Task: estimate the r2SCAN meta-GGA result for Ga₆Mn₂P (space group No. 17).
Answer: largest site-resolved magnetic moment 3.40 μB, spontaneous magnetization 0.00 T, magnitude of the spin polarisation of the Fermi-level density of states 0.00 % and energy change from FM to the most stable non-FM ordering -83 meV per magnetic atom

Q: What does r2SCAN+rVV10 give for OsSb2O7 (space group P-1)?
A: The largest site-resolved magnetic moment is 0.73 μB, the spontaneous magnetization is 0.00 T, the magnitude of the spin polarisation of the Fermi-level density of states is 0.00 % and the energy change from FM to the most stable non-FM ordering is -27 meV per magnetic atom.

Q: What does r2SCAN+U give for MgNiO₄Zr (space group No. 1) (remark: the magnetic order is undecided)?
A: The largest site-resolved magnetic moment is 1.68 μB, the spontaneous magnetization is 0.30 T and the energy change from FM to the most stable non-FM ordering is 0.0 meV per magnetic atom.

Task: estimate the HSE06 hybrid DFT result for BaO₆SrTc₂ (space group No. 194).
Answer: largest site-resolved magnetic moment 1.50 μB and spontaneous magnetization 0.00 T

Q: What does r2SCAN meta-GGA give for Gd₃InO₆ (space group No. 148)?
A: The largest site-resolved magnetic moment is 6.84 μB, the spontaneous magnetization is 0.00 T and the energy change from FM to the most stable non-FM ordering is -3 meV per magnetic atom.

Q: What does r2SCAN+U give for FeO₅ScZn₂ (space group No. 164)?
A: The largest site-resolved magnetic moment is 3.78 μB, the spontaneous magnetization is 0.00 T and the energy change from FM to the most stable non-FM ordering is -227 meV per magnetic atom.

Q: What does r2SCAN meta-GGA give for GdIrO₃ (space group No. 44) (remark: the magnetic order is undecided)?
A: The largest site-resolved magnetic moment is 6.81 μB, the spontaneous magnetization is 0.03 T, the magnitude of the spin polarisation of the Fermi-level density of states is 64 % and the energy change from FM to the most stable non-FM ordering is -6 meV per magnetic atom.

Q: What does r2SCAN+U give for CeO₄Tm₂ (space group No. 166) (remark: 4f moments left out)?
A: The largest site-resolved magnetic moment is 0.98 μB, the spontaneous magnetization is 0.00 T, the magnitude of the spin polarisation of the Fermi-level density of states is 0.00 % and the energy change from FM to the most stable non-FM ordering is -15 meV per magnetic atom.

Q: What does r2SCAN meta-GGA give for Rh3F4 (space group P-3) (remark: the magnetic order is undecided)?
A: The largest site-resolved magnetic moment is 0.27 μB, the spontaneous magnetization is 0.08 T, the magnitude of the spin polarisation of the Fermi-level density of states is 23 % and the energy change from FM to the most stable non-FM ordering is 0.0 meV per magnetic atom.

Experimentally, FeO (Fm-3m) has an ordered moment of 4.03 μB (for Fe, for the composition Fe₀.₉₉O, at 8 K, by neutron diffraction, on a powder).
Task: estimate the r2SCAN+U result for FeO (iron(II) oxide) (space group No. 221).
Answer: largest site-resolved magnetic moment 3.38 μB, spontaneous magnetization 0.00 T, magnitude of the spin polarisation of the Fermi-level density of states 0.00 % and energy change from FM to the most stable non-FM ordering -144 meV per magnetic atom

Q: What does r2SCAN meta-GGA give for C₈CrTi₇ (space group No. 225)?
A: The largest site-resolved magnetic moment is 1.69 μB, the spontaneous magnetization is 0.00 T, the magnitude of the spin polarisation of the Fermi-level density of states is 0.00 % and the energy change from FM to the most stable non-FM ordering is -46 meV per magnetic atom.

Q: What does r2SCAN meta-GGA give for Li2NbO3 (space group R-3c)?
A: The largest site-resolved magnetic moment is 0.52 μB, the spontaneous magnetization is 0.21 T, the magnitude of the spin polarisation of the Fermi-level density of states is 100 % and the energy change from FM to the most stable non-FM ordering is 36 meV per magnetic atom.

Q: What does r2SCAN+rVV10 give for CoGa₂Te₆V (space group No. 156) (remark: the magnetic order is undecided)?
A: The largest site-resolved magnetic moment is 1.76 μB, the spontaneous magnetization is 0.07 T, the magnitude of the spin polarisation of the Fermi-level density of states is 31 % and the energy change from FM to the most stable non-FM ordering is 0.0 meV per magnetic atom.

Q: What does r2SCAN+rVV10 give for Fe₂(S₂)(SO₄)₂·22H₂O (space group No. 2)?
A: The largest site-resolved magnetic moment is 3.79 μB, the spontaneous magnetization is 0.00 T and the energy change from FM to the most stable non-FM ordering is -81 meV per magnetic atom.

Q: What does r2SCANh give for Mn4O5(OH)3 (space group Cm)?
A: The largest site-resolved magnetic moment is 3.28 μB, the spontaneous magnetization is 0.09 T and the energy change from FM to the most stable non-FM ordering is -35 meV per magnetic atom.

Task: estimate the r2SCAN meta-GGA result for C₂CrTi (space group No. 194).
Answer: largest site-resolved magnetic moment 0.62 μB, spontaneous magnetization 0.00 T, magnitude of the spin polarisation of the Fermi-level density of states 0.00 % and energy change from FM to the most stable non-FM ordering -5 meV per magnetic atom

Task: estimate the r2SCAN meta-GGA result for Sc4MgSi2 (space group C2/m) (remark: the magnetic order is undecided).
Answer: largest site-resolved magnetic moment 0.05 μB, spontaneous magnetization 0.03 T, magnitude of the spin polarisation of the Fermi-level density of states 6 % and energy change from FM to the most stable non-FM ordering 1 meV per magnetic atom

Task: estimate the r2SCAN+U result for VO₂ (vanadium dioxide) (space group No. 15).
Answer: largest site-resolved magnetic moment 0.86 μB, spontaneous magnetization 0.39 T and energy change from FM to the most stable non-FM ordering 25 meV per magnetic atom

Q: What does r2SCAN+U+rVV10 give for F₄FeNbO₂ (space group No. 147) (remark: the magnetic order is undecided)?
A: The largest site-resolved magnetic moment is 4.09 μB, the spontaneous magnetization is 0.19 T and the energy change from FM to the most stable non-FM ordering is -93 meV per magnetic atom.

Q: What does r2SCAN meta-GGA give for ZrNb3Mn8 (space group P-4m2)?
A: The largest site-resolved magnetic moment is 3.12 μB, the spontaneous magnetization is 0.00 T and the magnitude of the spin polarisation of the Fermi-level density of states is 0.00 %.

Task: estimate the r2SCAN meta-GGA result for V6InSn (space group Pm-3).
Answer: largest site-resolved magnetic moment 1.58 μB, spontaneous magnetization 0.00 T, magnitude of the spin polarisation of the Fermi-level density of states 0.00 % and energy change from FM to the most stable non-FM ordering -92 meV per magnetic atom

Task: estimate the r2SCAN meta-GGA result for AgCrIn₈ (space group No. 63).
Answer: largest site-resolved magnetic moment 3.19 μB, spontaneous magnetization 0.00 T and magnitude of the spin polarisation of the Fermi-level density of states 0.00 %

Q: What does r2SCAN meta-GGA give for AsSe₆Si₂V₆ (space group No. 1)?
A: The largest site-resolved magnetic moment is 1.49 μB, the spontaneous magnetization is 0.09 T, the magnitude of the spin polarisation of the Fermi-level density of states is 2 % and the energy change from FM to the most stable non-FM ordering is -29 meV per magnetic atom.

Q: What does r2SCAN meta-GGA give for Mn2Fe2Co (space group I4/mmm)?
A: The largest site-resolved magnetic moment is 3.36 μB, the spontaneous magnetization is 0.00 T, the magnitude of the spin polarisation of the Fermi-level density of states is 0.00 % and the energy change from FM to the most stable non-FM ordering is -85.3 meV per magnetic atom.